DFT results

1. PdMg2Sr [Cmcm, no. 63]: r2SCAN meta-GGA enthalpy of formation -0.45 eV per atom
2. half-Heusler BiCoZr: r2SCAN+rVV10 enthalpy of formation -0.44 eV per atom
3. In3Au3Nd [Pmmn, no. 59]: r2SCAN meta-GGA enthalpy of formation -0.56 eV per atom
4. CaMg9Al3 [C2/m]: r2SCAN meta-GGA enthalpy of formation -0.05 eV per atom
5. GaN (gallium mononitride): r2SCAN meta-GGA enthalpy of formation -0.65 eV per atom [expt.: formation enthalpy -130 kJ/mol (a quantity whose measured values have been debated)]
6. V3TiO9 [C2/m, no. 12]: r2SCAN+U enthalpy of formation -2.53 eV per atom
7. SrTiB2O6 [R-3, no. 148]: r2SCAN meta-GGA enthalpy of formation -3.05 eV per atom
8. Pb3Ba5 [I4/mcm, no. 140]: r2SCAN meta-GGA enthalpy of formation -0.74 eV per atom
9. IrFe2Si [F-43m, no. 216]: r2SCAN meta-GGA enthalpy of formation -0.37 eV per atom
10. Be4Pt5Ti [P4/mmm, no. 123]: r2SCAN meta-GGA enthalpy of formation -0.84 eV per atom
11. LiBO2 [I-42d]: r2SCAN meta-GGA enthalpy of formation -2.56 eV per atom [expt.: LiBO2 (P21/c): formation enthalpy -1019.2 kJ/mol (298.15 K)]
12. CuCr2O4 [I41/amd]: r2SCAN+U enthalpy of formation -1.92 eV per atom [expt.: formation enthalpy -1293.3 kJ/mol, or -1.9149 eV/atom (tetragonal, 298 K)]
13. Mn4OF6 [P42/nmc, no. 137]: r2SCAN+U enthalpy of formation -2.77 eV per atom
14. NaAlMo2O8 [C2/c]: r2SCAN meta-GGA enthalpy of formation -2.40 eV per atom
15. ThCr2Si2-type KNi2Se2 [I4/mmm]: r2SCAN meta-GGA enthalpy of formation -0.63 eV per atom
16. BaGe2 (barium digermanide) [Pnma, no. 62]: HSEsol enthalpy of formation -0.58 eV per atom